MoHfSi₂C₄ [P3m1], -1% isotropic strain within the (0001) plane | r2SCAN+SOC (remark: doubtful: the average over energy may be far from the value at the Fermi level itself, and can even change the other way) | N(E) within ~0.2 eV of E_F 0.363 states/eV per atom
Al₃Ni₂ intermetallic [Immm] | GGA-PBEsol | min. optical phonon freq. at Γ (imag. as negative) 90.69 cm^-1
La2InFeO6 [R-3] | PBEsol+SOC (remark: not the ground state) | net magnetic moment μ 0.50 μB per atom
FeB-type hafnium monosilicide [Pnma], P = 7.5 GPa | r²SCAN | average volume per atom 16.2 Å^3/atom; vs experiment: HfSi (Pnma) at ambient pressure: volume = 16.97 Å³/atom (diffraction)